Calculated properties

crystal, symmetry, system, method, remark, calculated band gap Eg [eV], experiment
zinc-blende beryllium selenide, #216, -0.8% isotropic strain within the (110) plane, hybrid DFT (HSE06), -, 3.4, "unstrained BeSe (adamantine, F-43m): band gap 4.3 eV (300 K)"
La3Ga2, #139, -1.5% isotropic strain within the (001) plane, HSEsol, doubtful: it relaxed to a cell whose proportions differ from the given one's by over 8%, 0.0, -
La2PdZnAs2O2, #115, uniaxial [100] strain of +1.6%, HSEsol+SOC, -, 0.0, -
barium monoxide (BaO), #194, at p = 6 GPa, GLLB-SC, -, 4.8, BaO (Fm-3m) at ambient pressure: band gap 4.2 eV (single crystal)
Nb2CSb MAX phase, -, -, MS1, -, 0.0, -
LiYSe2, I41/amd, -, DFT-PBEsol, -, 1.4, -
In2Sb2S3Se3, #160, -1% isotropic strain within the (0001) plane, r2SCAN+D3(BJ), -, 1.1, -
Ir3Zn, P-6m2, on the lattice of Co3Zn, optB86b-vdW, -, 0.0, -
InGa3SbAs3, Pm, -, hybrid DFT (HSE06), -, 0.6, -
In5Al3P4Sb4, #160, with the lattice vectors of In5Al3As4Sb4, HISS+SOC, -, 0.0, -
Ga2Se2Te, #109, uniaxial [001] strain of +1%, hybrid DFT (HSE06), -, 2.6, -
BaCu2P4, #70, -, hybrid DFT (HSE06), -, 0.7, -
SiBr2Cl, #12, at p = 2 GPa, GW (G0W0@HSE06), -, 6.9, -
GaAl3N4, Amm2, +2% uniaxial strain along [100], r2SCAN-L, -, 3.6, "Al0.75Ga0.25N (alloy, wurtzite, P63mc): band gap 5.25 eV (film, 300 K, deep-UV photoluminescence)"
RuGe2, I4/mcm, -, r2SCAN+D3(BJ), -, 0.0, -
MgCdSTe, #156, -, hybrid DFT (HSE06), -, 1.6, -